compound; symmetry; case; functional; remark; result; lab value
cubic zirconium(III) nitride; -; -; DFT-PBEsol; -; "density 7.399 g/cm³; mean distance to the nearest neighbour 2.277 Å; lattice constant a 4.554 Å; mean distance from the N site to its 6 nearest neighbours 2.277 Å"; density 7.3 g/cm³ (B1, X-ray), a = 4.577 Å (fcc)
Ba2CuO2Cl; R-3m, no. 166; biaxially strained by +2% in the (0001) plane, cell otherwise fixed; PET-OMat-S (machine-learned potential); -; "energy relative to the unstrained cell 6.392 meV/atom; mean in-plane stress, positive in tension 1.881 GPa"; -
LiCuAl2; Fm-3m, no. 225; same cell size and shape as LiPdAl2; DFT-r2SCAN; -; "density of states within about 0.2 eV of the Fermi level 0.213 states/eV per atom; mean Fermi velocity 9.241 10⁵ m/s"; -
GaS (gallium monosulfide); -; free-standing 2D crystal; PBEsol+D3; without LO-TO splitting; top optical phonon 375 cm-1; -
Cs2FeAsI; Ima2; -; PET-OMat-S (machine-learned potential); doubtful: it relaxed to a cell whose proportions differ from the given one's by over 8%; energy of formation -0.45 eV/atom; -
SnSSe; -; free-standing 2D crystal, +2.4% in-plane biaxial strain; rev-vdW-DF2; without LO-TO splitting; top optical phonon 296 cm-1; -
AuMgPb8; C222, no. 21; -; r2SCAN+rVV10; doubtful; density of states at the Fermi level 0.387 states/eV per atom; -
Ba2HfZrO6; P4/mmm; -; DFT-PBEsol; -; bulk modulus 169 GPa; -
Ca2ZrTiO6; I4/m, no. 87; -; BLYP; -; volume 12.7 Å³/atom; -
Ga3AsSb2; Imm2; -; DFT-PBE; -; volume 27.9 Å³/atom; -
ZrNbP; Pnma, no. 62; (001) plane strained biaxially by -2.4%; PET-MAD-S 1.6 (machine-learned potential); -; volume 16.6 Å³/atom; unstrained ZrNbP (Pnma): volume 17.08 Å³/atom (diffraction)
BiAlSb2Te6; R3m, no. 160; -; rev-vdW-DF2; -; volume 31.7 Å³/atom; -